{"formula": "MgTiIrTl", "sg": "F-43m", "xc": "DFT (LDA)", "electron effective mass [mₑ]": 2.08}
{"formula": "LuIn4GaN6", "sg": "C2/m", "xc": "DFT-r2SCAN", "atomic volume [Å³/atom]": 12}
{"formula": "In5ScN6", "sg": "P31m", "xc": "PET-OMat-S (machine-learned potential)", "lowest zone-centre optic mode frequency (negative when imaginary) [cm^-1]": 94.65, "κl,avg (300 K) [W m⁻¹ K⁻¹]": 47.04, "lattice thermal conductivity perpendicular to the c axis at room temperature [W m⁻¹ K⁻¹]": 44.41, "κL,c(300 K) [W m⁻¹ K⁻¹]": 52.30, "isotropic average of the lattice thermal conductivity tensor at room temperature in the absence of isotopic disorder [W m⁻¹ K⁻¹]": 47.31}
{"formula": "Ag2HgZrTe4", "sg": "I-42m", "xc": "DFT-PBEsol", "lowest zone-centre optic mode frequency (negative when imaginary) [cm^-1]": 20.44}
{"formula": "RbAgO2", "sg": "C2/c", "xc": "DFT (LDA)", "atomic volume [Å³/atom]": 20}
{"formula": "PbSi2Ge2", "sg": "Cm", "xc": "HSE12s", "atomic volume [Å³/atom]": 24}
{"formula": "Zn2SnSiP4", "sg": "I-4", "xc": "DFT-r2SCAN", "lowest zone-centre optic mode frequency (negative when imaginary) [cm^-1]": 97.22, "κl,avg (300 K) [W m⁻¹ K⁻¹]": 27.11, "lattice thermal conductivity perpendicular to the c axis at room temperature [W m⁻¹ K⁻¹]": 27.75, "κL,c(300 K) [W m⁻¹ K⁻¹]": 25.84, "isotropic average of the lattice thermal conductivity tensor at room temperature in the absence of isotopic disorder [W m⁻¹ K⁻¹]": 28.65}
{"formula": "BaSrCa2O2S2", "sg": "P3m1", "xc": "LC-ωPBE", "computed Eg [eV]": 9.3}
{"formula": "BaAg2S2", "sg": "I4/mmm", "observed": "BaAg2S2 (P-3m1): volume 23.97 Å³/atom (diffraction)", "xc": "DFT-r2SCAN", "atomic volume [Å³/atom]": 23}
{"formula": "NbSiP", "sg": "P4/nmm", "xc": "vdW-DF-C09", "D(E) averaged from about 0.2 eV below to about 0.2 eV above EF [states/eV per atom]": 0.224}
{"formula": "zinc blende magnesium selenide", "sg": "F-43m", "observed": "MgSe (phase not stated): formation enthalpy -272.9 kJ/mol, or -1.414 eV/atom", "xc": "DFT-HSE06", "remark": "doubtful: it includes the strain energy of another functional's geometry", "formation energy [eV/atom]": -1.4}
{"formula": "Ag2Au2SnPbO4", "sg": "C2", "case": "biaxially strained by +1% in the (001) plane", "xc": "DFT-r2SCAN", "longest center-to-vertex distance in the O coordination polyhedron [Å]": 2.327}